{"compound": "Sr2MgGe2O7 melilite", "method": "r²SCAN", "mean optical dielectric constant": 2.90, "orientationally averaged static dielectric constant ε(0)": 8.8, "average polar phonon energy [meV]": 49, "average phonon energy [meV]": 44, "lab value": "static permittivity 8.56 (polycrystal, microwave dielectric measurement)"}